DFT results

According to DFT-PBE, Ga₂PSb (P-4m2) (using the In₂PSb cell parameters) (remark: doubtful) has an elastic constant C44 of 24.78 GPa, a Poisson's ratio (Hill average) of 0.012, a longitudinal speed of sound in a polycrystal of 3.487 km/s, a transverse speed of sound in a polycrystal of 2.451 km/s and an elastic Debye temperature of 251.4 K.

At the DFT-HSE06 level, cubic perovskite PbSnO3 (Pm-3m) shows a computed smallest direct gap of 4.275 eV. As measured, PbSnO3 (Fd-3m) has a band gap of 2.8 eV (powder, UV-vis diffuse reflectance).

According to DFT-r2SCAN, TiTa₂W₂C₅ (Imm2) has a volume of 10.6 Å³ per atom.

At the PBE0@PBE level, Ga₂AlP₃ (I-4m2) shows a computed smallest direct gap of 3.136 eV.

According to DFT-r2SCAN, NiCr₃O₇ (R-3) has a largest spin moment on one atom of 2.280 μB.

According to DFT-PBEsol, Lu₄PtAuAg₂ (R-3m) has a formation energy of -0.75 eV per atom.

According to DFT-HSE06, HfGeO₄ (P-4m2) has a computed smallest direct gap of 2.817 eV.

According to DFT-r2SCAN, Sn₃Ge (P-4m2) (remark: without LO-TO splitting) has a highest zone-center phonon frequency of 214 cm⁻¹.

According to rev-vdW-DF2, YNbSe₂Te₂ (P-6m2) (under 6 GPa) has a volume of 24.2 Å³ per atom.

According to PET-OMat-S (machine-learned potential), MnNiB2P2 (Pm) has a shear modulus (Hill average) of 85.61 GPa, a Young's modulus (Hill average) of 216.5 GPa, a Poisson's ratio (Hill average) of 0.265, a longitudinal speed of sound in a polycrystal of 7.239 km/s, a transverse speed of sound in a polycrystal of 4.096 km/s and an elastic Debye temperature of 615.5 K.

At the DFT-PBEsol level, InAlO₃ (Pm-3m) shows a density of states within about 0.2 eV of the Fermi level of 0.232 states/eV per atom, a shear modulus (Hill average) of 89.40 GPa, a Young's modulus (Hill average) of 232.7 GPa, an elastic constant C11 of 297.3 GPa, an elastic constant C12 of 144.7 GPa and an elastic constant C44 of 99.35 GPa.

At the DFT-PBE level, Ta₂O₅ (Pbam) (remark: doubtful: it includes the strain energy of another functional's geometry) shows a formation energy of -2.74 eV per atom. Experimentally, Ta2O5 (phase not stated) has a formation enthalpy of -3.029 eV/atom (298 K).